Calculated properties

Calculations on Ti3Nb2Al3 in P6_3/mcm, #193 (under biaxial strain of -1.5% in the (10-10) plane) with PBEsol yield a density of states within about 0.4 eV of the Fermi level of 0.871 states/eV per atom, an energy relative to the unstrained cell of 4.412 meV/atom and a mean in-plane stress, positive in tension of -2.630 GPa.

Calculations on YScTa2Ga4As4 in C222, #21 (-1% strain applied along the [100] axis) with PBE yield a density of states within about 0.4 eV of the Fermi level of 0.421 states/eV per atom.

Calculations on Ta3WS8 in Imm2 (-2.4% biaxial strain in the (010) plane) with PBE+D3(BJ) yield a density of states within about 0.4 eV of the Fermi level of 0.499 states/eV per atom, an energy relative to the unstrained cell of 19.00 meV/atom and a mean in-plane stress, positive in tension of -7.166 GPa.

Calculations on Mg2Mn3AlSe8 in R-3m, #166 (under biaxial strain of -1% in the (11-20) plane) with PBEsol yield a density of states within about 0.4 eV of the Fermi level of 0.410 states/eV per atom, a spin polarisation near the Fermi level of 44.48 %, a largest spin moment on one atom of 3.691 μB, an energy relative to the unstrained cell of 1.405 meV/atom and a mean in-plane stress, positive in tension of -0.979 GPa.

When Mn0.50Zn0.50 (alloy, β1, CsCl type, Pm-3m) is measured, the ordered moment is 3.4 μB (for Mn, canted, total Mn moment, neutron diffraction). Calculations on B2 MnZn in Pm-3m, #221 with RPBE yield a density of states within about 0.4 eV of the Fermi level of 0.551 states/eV per atom and a largest spin moment on one atom of 3.732 μB.

Calculations on Fe11Ni in P-6m2 (on the lattice of Ru11Ni) with PBEsol yield a density of states within about 0.4 eV of the Fermi level of 1.454 states/eV per atom, a spin polarisation near the Fermi level of -73.56 % and a largest spin moment on one atom of 2.767 μB.

Calculations on TiW2MoS8 in P3m1, #156 with PBE yield a density of states within about 0.4 eV of the Fermi level of 0.127 states/eV per atom.

Calculations on CuCo7O8 in R-3m (on the lattice of LiCo7O8) with AM05 (remark: doubtful) yield a density of states within about 0.4 eV of the Fermi level of 1.143 states/eV per atom and a spin polarisation near the Fermi level of -3.60 %.

With PBE+D3, we obtain for Si8C7Ge in Pm, #6 a density of states within about 0.4 eV of the Fermi level of 0.081 states/eV per atom.

Calculations on SbOH in Fddd (at 9 GPa) with PBE yield a density of states within about 0.4 eV of the Fermi level of 0.253 states/eV per atom.

With PBE, we obtain for ZnGa4 in Ccce, #68 (constrained to the AuGa4 lattice) a density of states within about 0.4 eV of the Fermi level of 0.404 states/eV per atom.

Calculations on T2-Mo5B2Si (under 15 GPa) with PBE yield a density of states within about 0.4 eV of the Fermi level of 0.572 states/eV per atom.

Calculations on RuCu4Al10 in R-3m, #166 (under biaxial strain of +1.6% in the (0001) plane) with PBE yield a density of states within about 0.4 eV of the Fermi level of 0.341 states/eV per atom.

With vdW-DF-cx, we obtain for TaVN2 in P-6 (-2% biaxial strain in the (0001) plane) a density of states within about 0.4 eV of the Fermi level of 0.244 states/eV per atom.

With PBE+D3(BJ), we obtain for Sn2Re2S7Se in P3m1, #156 a density of states within about 0.4 eV of the Fermi level of 0.350 states/eV per atom.

Calculations on CoNi3Si2 in P21/m (+2.4% biaxial strain in the (001) plane) with PBEsol yield a density of states within about 0.4 eV of the Fermi level of 0.533 states/eV per atom and a mean in-plane stress, positive in tension of 7.455 GPa.

With PBE, we obtain for Ga8Te3Se2S3 in P4mm, #99 a density of states within about 0.4 eV of the Fermi level of 0.356 states/eV per atom.

With LDA, we obtain for NbMo2ReS8 in P3m1, #156 (under biaxial strain of +3% in the (0001) plane) a density of states within about 0.4 eV of the Fermi level of 0.391 states/eV per atom.

Calculations on Pt4S3Se5 in P3m1, #156 (+4.5% [0001]/[1-100] shear strain) with LDA yield a density of states within about 0.4 eV of the Fermi level of 0.235 states/eV per atom.

In the lab, unstrained CuMnSb (cubic half-Heusler, F-43m) shows an ordered moment of 3.95 μB (for Mn). Calculations on CuMnSb in I-4m2, #119 (under biaxial strain of +2% in the (001) plane) with rSCAN yield a density of states within about 0.4 eV of the Fermi level of 0.192 states/eV per atom and a largest spin moment on one atom of 4.224 μB.

With PBEsol, we obtain for CoNi3Si8 in Pm-3m, #221 (under biaxial strain of +0.8% in the (110) plane) (remark: doubtful) a density of states within about 0.4 eV of the Fermi level of 0.178 states/eV per atom.

Calculations on Ti5Mo2C3N4 in Imm2, #44 (under biaxial strain of -3% in the (100) plane) with PBEsol (remark: doubtful: the average over energy may be far from the value at the Fermi level itself, and can even change the other way) yield a density of states within about 0.4 eV of the Fermi level of 0.378 states/eV per atom.

Calculations on TiMoN2 in P3m1, #156 with PBE yield a density of states within about 0.4 eV of the Fermi level of 0.452 states/eV per atom.

Calculations on Fe3GaB in Pm-3m, #221 (non-spin-polarized) with PBE (remark: doubtful) yield a density of states within about 0.4 eV of the Fermi level of 1.581 states/eV per atom.